compound  symmetry  case  method  remark  result  measured
orthorhombic RuPdGeSi  Pmn21, #31  -  DFT-PBEsol  -  cell volume per atom 14.4 Å³/atom  -
orthorhombic TiB  Pnma, #62  ε_biax = +2% in the (001) plane  DFT-PBE  -  calculated bandgap energy 0.00 eV  unstrained TiB (Pnma): band gap 0 eV (a metal, no gap)
cubic Si3N4  -  (001) biaxial strain, ε_∥ = +2.4%, ε_⊥ = 0  HSE06@PBE  -  calculated bandgap energy 4.32 eV  unstrained Si3N4 (c (cubic), Fd-3m): band gap 4.8 eV
trigonal ScLuO3  P3m1, #156  uniaxial strain ε = -3% along [1-100]  DFT-PBEsol  -  ΔE vs. the undeformed cell 1.416 meV/atom; uniaxial stress (+ tensile, − compressive) -1.863 GPa  -
CuPt-ordered AlGaAs2  R3m, #160  -  MACE-MPA-0 (machine-learned potential)  -  ΔE relative to the P-4m2 configuration 0.645 meV/atom  -
tetragonal Ca2AuInO4  P4/mmm, #123  -  RPBE  -  ΔH_f -1.53 eV/atom  -
tetragonal Pb2ZnCl6  I4/mmm, #139  -  DFT-PBE  -  directional harmonic mean hole mass ⟨1/m_h*⟩⁻¹ 0.890 m_e  -
FeSe  Cmme  at 2 GPa  DFT-r2SCAN  -  mean density of states in a window of roughly ±0.4 eV centred on E_F 0.418 states/eV per atom; largest local spin magnetic moment μ_spin 2.591 Bohr magnetons  -
orthorhombic SiO2  P212121, #19  ε_biax = +0.75% in the (100) plane  PET-OMAD-S (machine-learned potential)  -  cell volume per atom 15.2 Å³/atom  unstrained SiO2 (P212121): volume 15.57 Å³/atom (diffraction)
CHfSiO6  P1  +3% biaxial strain in the (100) plane, other dimensions held  DFT-PBEsol  -  ΔE vs. the undeformed cell 16.89 meV/atom; avg. in-plane stress (+ = tension) 7.539 GPa  -
SnS2  Fd-3m  +1% biaxial strain in the (001) plane, other dimensions held  DFT-PBE  -  ΔE vs. the undeformed cell 1.299 meV/atom; avg. in-plane stress (+ = tension) 0.830 GPa  -
rhombohedral BiGaAsSb  R3m, #160  -  r2SCAN+SOC  doubtful  avg. Fermi velocity v_F 10.67 10⁵ m/s  -
trigonal RbAgGeF6  P3m1, #156  +1.6% strain along [0001], no Poisson relaxation  DFT-PBE  -  ΔE vs. the undeformed cell -0.240 meV/atom; uniaxial stress (+ tensile, − compressive) 0.248 GPa  -
ZnFeNiO4  Imma  +0.5% biaxial strain in the (100) plane  DFT-PBE  -  mean density of states in a window of roughly ±0.4 eV centred on E_F 0.437 states/eV per atom; largest local spin magnetic moment μ_spin 1.308 Bohr magnetons; ΔE vs. the undeformed cell 0.394 meV/atom; avg. in-plane stress (+ = tension) 1.329 GPa  -
tetragonal GaAl2BN4  I-42m, #121  -  DFT-PBE  -  volumetric mass density 4.142 g/cc; mean NN distance 1.733 Å  -
wurtzite BeTe  -  -  DFT-PBEsol  -  elastic constant C33 138.4 GPa; elastic constant C44 33.27 GPa  -
tetragonal Ge2CO2  I-4m2, #119  ε_biax = -1.6% in the (001) plane  PBE+D3(BJ)  -  ΔE vs. the undeformed cell 5.589 meV/atom; avg. in-plane stress (+ = tension) -4.591 GPa  -
orthorhombic BaPbSn2O6  Pmm2, #25  at 16 GPa  DFT (LDA)  -  calculated E_g^dir 3.085 eV  -
LuTaO4  I-4m2  -  DFT-PBEsol  -  bulk modulus 175 GPa  -
monoclinic Ga3AlN4  Pm, #6  ε_biax = -1.5% in the (001) plane  DFT-PBE  -  directional harmonic mean hole mass ⟨1/m_h*⟩⁻¹ 0.546 m_e; ΔE vs. the undeformed cell 6.280 meV/atom; avg. in-plane stress (+ = tension) -5.797 GPa  -
orthorhombic RuWO5  Amm2, #38  ε_biax = +2.25% in the (010) plane  DFT-PBE  -  mean density of states in a window of roughly ±0.2 eV centred on E_F 0.304 states/eV per atom  -
rock salt PbTe  Fm-3m, #225  -  optB88-vdW  -  cell volume per atom 35.2 Å³/atom  volume 29.18 Å³/atom (diffraction)
C1b MnPtSn  -  at 3 GPa  MACE-MPA-0 (machine-learned potential)  without LO-TO splitting  top zone-centre optical mode 163 cm-1  -
In2PSb  P-4m2  -  PBEsol+D3(BJ)-ATM  -  ΔH_f -0.03 eV/atom  -
tetragonal Hf3GeO8  P-4m2, #115  -  DFT-r2SCAN  -  calculated E_g^dir 1.698 eV  -
monoclinic Ga2Al2N3P  Pm, #6  -  GW (G0W0@PBE)  -  calculated E_g^dir 1.467 eV  -
rhombohedral MgCuPCl  R3m, #160  -  DFT (LDA)  -  ΔH_f -0.75 eV/atom  -
monoclinic Pd3NiGeSi3  Pm, #6  -  PW91  -  cell volume per atom 14.9 Å³/atom  -
rhombohedral Zn2SSe  R3m, #160  -  PBE+D3(BJ)  -  ΔH_f -0.75 eV/atom  -
rhombohedral CoPt2Cu  R3m, #160  -  DFT-PBEsol  -  volumetric mass density 16.03 g/cc; mean NN distance 2.549 Å; cell parameter a 2.676 Å; Cu-site bond length averaged over the 12 nearest neighbours 2.620 Å  -
tetragonal LaInScAlO6  I-4, #82  -  DFT-PBEsol  -  average electron effective mass 0.47 m_e  -
tetragonal GaAl4P5  I-4m2, #119  (001) biaxial strain, ε_∥ = +1%, ε_⊥ = 0  DFT-PBE  -  minimum optical phonon frequency ω_min at the Γ point (imaginary modes negative) 89.21 cm-1; average high-frequency dielectric constant 8.677; n_∞ (orientational average) 2.946  -